Simulation summary

Formula & Symmetry & Case & Method & Remark & Result & experiment \\
\hline
orthorhombic SnSi2Ge3 & Imm2 & -3% uniaxial strain along [010] & GFN1-xTB (tight binding) & without LO-TO splitting & highest Γ-point phonon frequency 365 cm⁻¹ & - \\
hexagonal GaP & - & - & r2SCAN meta-GGA & - & calculated VBM–CBM gap 1.7 eV & GaP (wurtzite, P63mc): band gap = 2.13 eV (nanostructure, 4 K) \\